Computed values

At the DFT (PBEsol) level, Zn-site Ga in zinc aluminate spinel (25% Ga) (remark: doubtful) shows a net spin moment of the cell of 0.208 μB and a largest spin moment on one atom of 0.027 μB.

According to DFT-LDA, the (0001) facet of corundum-type indium oxide (R-3c) (4.9 Å film) has a surface energy of 1.52 J/m2.

According to PET-OMAD-S (machine-learned potential), the (001) facet of tetragonal Mo<sub>2</sub>W (I4/mmm) (4.7 Å film) has a surface energy of 3.62 J/m2.

At the r2SCAN meta-GGA level, the (11-20) facet of rhombohedral CaGe<sub>2</sub>MgSi<sub>2</sub> (R3m) (5.8 Å film) shows a density of states within about 0.2 eV of the Fermi level of 0.507 states/eV per atom.

According to DFT (PBE), the (11-20) facet of trigonal As<sub>3</sub>BIn<sub>2</sub> (P3m1) (8.1 Å film) has an electron affinity of 4.13 eV.

When bulk BiSb3Te6 (alloy, R-3m) is measured, the band gap is 0.17 eV (FTIR absorption edge). At the PBE+D3(BJ) level, a 2D form of monoclinic BiSb<sub>3</sub>Te<sub>6</sub> (Cm) (2 layers) shows a theoretical band gap of 0.42 eV.

At the DFT (PBE) level, a neutral As vacancy in tetragonal As<sub>2</sub>Ni<sub>2</sub>Sr (I4/mmm) (25-atom cell) shows a density of states within about 0.4 eV of the Fermi level of 0.598 states/eV per atom.

According to HSE06@PBE, monoclinic ZrGeO<sub>4</sub> (zirconium germanate) (C2/m) has a theoretical smallest direct gap of 5.702 eV.

According to rev-vdW-DF2, the (0001) surface of Ir2ZnSi2 (P-3m1) (16.5 Å film) has a work function of 5.25 eV.

At the PBE+U level, the neutral Ti self-interstitial in orthorhombic ZrTiO<sub>4</sub> (zirconium titanate) (Pmc2<sub>1</sub>) (24-atom cell) shows a net spin moment of the cell of 2 μB and a largest spin moment on one atom of 1.141 μB.

Experiment gives SiS2 (Ibam) a density of 2020 kg/m³ (298 K). According to DFT (PBEsol), trigonal SiS<sub>2</sub> (silicon disulfide) (P3<sub>2</sub>21) has a lattice constant a of 5.680 Å, a lattice constant c of 6.759 Å, a density of 2.432 g/cm³, a mean distance to the nearest neighbour of 2.143 Å and a mean distance from Si to its 4 nearest neighbours of 2.146 Å.

At the DFT (PBE) level, the (110) facet of cubic CuNi (Pm-3m) (8.0 Å film) shows a density of states within about 0.2 eV of the Fermi level of 1.400 states/eV per atom, a spin polarisation near the Fermi level of -65.63 % and a largest spin moment on one atom of 0.402 μB.

According to DFT-LDA, A15 niobium-germanium (remark: doubtful: the average over energy may be far from the value at the Fermi level itself, and can even change the other way) has a density of states within about 0.4 eV of the Fermi level of 1.007 states/eV per atom.

At the PET-MAD-S 1.6 (machine-learned potential) level, trigonal Al<sub>2</sub>As<sub>9</sub>Ga<sub>4</sub>In<sub>6</sub>N<sub>3</sub> (P3m1) shows an elastic constant C11 of -14.00 GPa, an elastic constant C12 of 179.2 GPa, an elastic constant C13 of 40.45 GPa, an elastic constant C33 of 149.2 GPa, an elastic constant C44 of 23.88 GPa and a highest zone-centre vibration of the computed cell of 545.9 cm⁻¹.

According to DFT (PBEsol), Li substituting for Sn in SnPb3Te4 (R3m) (1 in 4) has a lattice constant a of 9.008 Å, a lattice constant c of 11.03 Å, a mean distance from the doped site to its 6 nearest neighbours of 3.177 Å and a change in volume per atom of -1.128 %.

Experiment gives PtS2 (1T layered, P-3m1) a band gap of 1.03 eV (few layers, film, 3.8 nm, 77 K, STS). At the HSE06 hybrid DFT level, a 2D form of trigonal PtS<sub>2</sub> (platinum disulfide) (P-3m1) (2 layers) shows a theoretical band gap of 1.46 eV.